compound  space group  case  theory  remark  VBM depth below vacuum [eV]  experimental value
scottyite (BaCu2Si2O7)  -  (001) slab, outermost layer 2 O, subsurface 2 Cu, from the bulk band edges  r2SCAN meta-GGA  -  6.02  -
Ba3Sb2O6  P-1  (001) surface, ending in Ba over Sb, from the bulk band edges  HSE06 hybrid DFT  -  4.25  -
GaS  R-3m  (0001) slab, outermost layer S, subsurface Ga, from the bulk band edges  HSE06 hybrid DFT  -  6.06  GaS (P63/mmc): ionisation energy 6.5 eV (ultraviolet photoemission in ultrahigh vacuum)
Na3AlH6  P21/c  (10-1) surface, ending in H over H, H and Na3Al, from the bulk band edges  HSE06 hybrid DFT  -  5.75  -
PN2H  P2_12_12_1  (010) slab, outermost layer H, subsurface N and N, from the bulk band edges  r2SCAN meta-GGA  -  7.60  -
Gd2MoO6  C2/c  (100) surface, ending in O over O and Gd, from the bulk band edges  r2SCAN meta-GGA  -  6.08  -
Cu3Ti2Ta2O12  C2/m  (001) slab, outermost layer 2 O, subsurface Cu2Ti2O2, from the bulk band edges  HSE06 hybrid DFT  -  7.60  -
olivine Mn2GeS4  -  (110) slab, outermost layer half a layer of Mn, subsurface 2 S, GeS2, Mn, half a layer of Mn and Mn, from the bulk band edges  r2SCAN meta-GGA  -  4.08  -
Ge3TeSe2  P3m1  (10-10) slab, outermost layer half a layer of GeSe, subsurface GeTe, from the bulk band edges  HSE06 hybrid DFT  -  4.85  -
paraelectric Sn2P2S6  -  (011) slab, outermost layer SnS, subsurface 2 S, from the bulk band edges  HSE06 hybrid DFT  -  6.24  -
ZnSiSb2  I-42d  (001) slab, outermost layer half a layer of Sb, subsurface ZnSi, from the bulk band edges  r2SCAN+rVV10  -  4.84  -
RbNaO  P4/nmm  (001) slab, outermost layer Rb, subsurface O, from the bulk band edges  HSE06 hybrid DFT  The ionisation energy lies outside the usual range, so it may be wrong  2.10  -
RbLiF2  C2/c  (010) slab, outermost layer 2 Rb, subsurface F, from the bulk band edges  HSE06 hybrid DFT  -  7.51  -
GdLuO3  Pnma  (110) slab, outermost layer Gd (out of GdO), subsurface O, O (out of GdO), O, 2 Lu, O, GdO, O, O, GdO and O, from the bulk band edges  HSE06 hybrid DFT  -  5.06  -
MgGa2F6  C2/c  (31-1) surface, ending in half a plane of F over F, half a plane of F and F, from the bulk band edges  r2SCAN meta-GGA  -  8.42  -
Co2V2O5(SeO3)2  P2_1/m  (001) slab, outermost layer 2 O, subsurface Se, from the bulk band edges  r2SCAN+U  -  6.10  -
Na2Mn(SO4)2  C2/c  (111) slab, outermost layer Na, subsurface O, from the bulk band edges  r2SCAN+U  -  5.47  -
GaAlN2  P3m1  (10-10) slab, outermost layer AlN, subsurface GaN, from the bulk band edges  r2SCAN meta-GGA  -  6.03  -
BaSr3Ti4O12  P4/mmm  (100) slab, outermost layer BaSr3O4, subsurface Ti4O8, from the bulk band edges  HSE06 hybrid DFT  -  4.21  -
Ba2MnO3  C2/c  (010) surface, ending in half a plane of Mn4O2 over 2 O, from the bulk band edges  HSE06 hybrid DFT  -  3.67  -
MnV4Se8  F-43m  (111) slab, outermost layer Mn, subsurface Se, from the bulk band edges  HSE06 hybrid DFT  -  6.23  -
K2AlF5  P4/mmm  (101) slab, outermost layer KF, subsurface 2 F, from the bulk band edges  HSE06 hybrid DFT  -  8.27  -
Cs2PdI2Br4  I4/mmm  (100) surface, ending in 2 Br over Cs2PdI2, from the bulk band edges  HSE06 hybrid DFT  -  6.98  -
Ba2V2Te2O11  P2_1/m  (100) slab, outermost layer O (out of VO), subsurface O, V (out of VO) and O, from the bulk band edges  r2SCAN meta-GGA  -  8.22  -